{"compound": "half-Heusler MgNiSb", "system": "(331) surface, spin-unpolarized", "method": "r2SCAN+rVV10", "γ_surf [J/m²]": 1.32}
{"compound": "triclinic BC18O2F15", "space_group": "P-1", "method": "r2SCAN+rVV10", "volume per atom [A^3/atom]": 11.8, "lab value": "volume = 12.77 Å³/atom (203 K, diffraction)"}
{"compound": "rhombohedral Cs2Ba5Nb6O21", "space_group": "R-3m", "method": "DFT-r2SCAN", "calculated smallest direct band-gap energy Eg,dir [eV]": 2.03}
{"compound": "tetragonal CuAu2TaTe4", "space_group": "P-42m", "system": "(100) surface", "method": "r2SCAN+rVV10", "remark": "may be polar", "γ_surf [J/m²]": 0.58}
{"compound": "trigonal Ge7As", "space_group": "P-3m1", "method": "r2SCAN+rVV10", "volume per atom [A^3/atom]": 22.5}
{"compound": "tetragonal CaIr2Ge2", "space_group": "I4/mmm", "method": "DFT-r2SCAN", "ΔHf [eV/atom]": -0.74}
{"compound": "2H-NbS2", "method": "DFT-r2SCAN", "calculated smallest direct band-gap energy Eg,dir [eV]": 0.30}
{"compound": "trigonal Ti9Cd2Tl2Al2C5", "space_group": "P3m1", "method": "r2SCAN+rVV10", "total magnetic moment per atom [μ_B/atom]": 0.00}
{"compound": "triclinic Ag6In6SbTe5S5At", "space_group": "P1", "method": "HSEsol", "ΔHf [eV/atom]": -0.37}
{"compound": "orthorhombic LaAlBr6", "space_group": "Pnna", "method": "r2SCAN+U, at the ground state's structure", "estimated EC − E_5d(Ce³⁺) [eV]": 0.88}
{"compound": "rhombohedral HfW2C2", "space_group": "R-3m", "method": "DFT-r2SCAN", "B0 [GPa]": 306}
{"compound": "tetragonal ZrBe2", "space_group": "I41/amd", "method": "DFT-r2SCAN", "total magnetic moment per atom [μ_B/atom]": 0.00}
{"compound": "tetragonal ZrCo7Ga16", "space_group": "I4/mmm", "method": "DFT-r2SCAN", "highest magnetic moment on any atom [μ_B]": 1.27, "saturation magnetization [T]": 0.10, "spin polarization ratio at the Fermi energy (absolute value) [%]": 34}
{"compound": "orthorhombic Mg3CdO4", "space_group": "Pmn21", "method": "r2SCANh", "calculated smallest direct band-gap energy Eg,dir [eV]": 3.70, "calculated electronic band gap Eg with SOC included [eV]": 3.58, "calculated density [g cm⁻³]": 4.07, "decomposition energy (negative if stable) [meV atom⁻¹]": 110}
{"compound": "orthorhombic BaZrP2", "space_group": "Pmmn", "method": "DFT-r2SCAN", "calculated density [g cm⁻³]": 4.27, "decomposition energy (negative if stable) [meV atom⁻¹]": 36, "cohesive energy Ec [eV/atom]": 4.98, "density of states at the Fermi level [per eV per atom]": 0.03}
{"compound": "tetragonal Mg3Hg2Se5", "space_group": "I-4m2", "system": "(001) surface", "method": "band alignment in G0W0 (on r2SCAN's bands)", "IP (G0W0, most stable surface) [eV]": 6.52, "electron affinity χ at the G_0W_0 level [eV]": 4.80}